Sc6MnRu5 intermetallic (Immm, No. 71)
functional: DFT-r2SCAN
volume: 16.7 Å³/atom

ordered Mg0.25Cd0.75O (Pmmm, No. 47)
functional: DFT-r2SCAN
volume: 12.2 Å³/atom

KCu4(PO4)3 (P-1)
functional: r2SCAN+U
volume: 11.9 Å³/atom
measured: volume 11.85 Å³/atom (diffraction)

Sc2O2Se (Fddd, No. 70)
functional: DFT-r2SCAN
volume: 14.5 Å³/atom

Pb2HIO6 (P1)
functional: DFT-r2SCAN
volume: 14.2 Å³/atom

NaLiFe(PO4)F (Pnma, No. 62)
functional: r2SCAN+U
volume: 11.0 Å³/atom
measured: volume 11.11 Å³/atom (300 K, diffraction)

Ba2TmO3Cl (P4/nmm, No. 129)
functional: DFT-r2SCAN
volume: 20.0 Å³/atom

bismuth palladium oxide (Bi2PdO5) (Pnma, No. 62)
functional: DFT-r2SCAN
volume: 14.9 Å³/atom